DFT results

With PBE, we obtain for SrAl2Ge2 in P-3m1 a ΔH_f of -0.44 eV per atom.
Calculations on ordered Mg0.5Hg0.5S in P-4m2 (-1% (001) biaxial strain) with PBE yield a harmonic mean of the directional hole effective masses of 0.361 m₀, a strain energy of 0.789 meV per atom and an average in-plane stress (σ_xx + σ_yy)/2 (tensile > 0) of -0.486 GPa.
Calculations on ordered GaSb0.75P0.25 in P-43m with PBEsol yield a B_0 of 57 GPa.
With r2SCAN, we obtain for tetragonal YC2 in I4/mmm (at 12 GPa) an electronic DOS in a window of about ±0.2 eV centered on the Fermi energy of 0.229 states/eV per atom, a ⟨v_F⟩ of 10.18 10⁵ m/s, a ħω_p (directional average) of 7.401 eV, an intraband plasma frequency ω_p (E ∥ ab) of 6.878 eV, an ω_p ∥ c of 8.348 eV and a ⟨ρλ⟩ (orientational average) of 9.910 10⁻¹⁶ Ω m².
With PBEsol, we obtain for Ge3Si in P3m1 (-1.5% biaxial strain in the (0001) plane) (remark: doubtful: the gap is so narrow that the bands may be crossed or inverted) a calculated minimum direct band gap of 0.167 eV.
With PBEsol, we obtain for LaIn in Pm-3m (fixed YIn cell) an electronic DOS in a window of about ±0.2 eV centered on the Fermi energy of 0.715 states/eV per atom, a ⟨v_F⟩ of 3.099 10⁵ m/s, a G_Hill of 24.99 GPa, a VRH Young's modulus of 68.93 GPa, an elastic stiffness constant C11 of 102.7 GPa and an elastic stiffness constant C12 of 91.02 GPa.
Calculations on Rh2CuAl in Pmm2 with MACE-MPA-0 (machine-learned potential) (remark: without LO-TO splitting) yield a maximum zone-center phonon frequency (no LO-TO splitting) of 293 1/cm.
Experiment gives Mg2La (Fd-3m) a volume of 28.49 Å³/atom (295 K, diffraction). Calculations on Mg2La in Fd-3m with r2SCAN yield a volume per atom of 28.2 Å³/atom.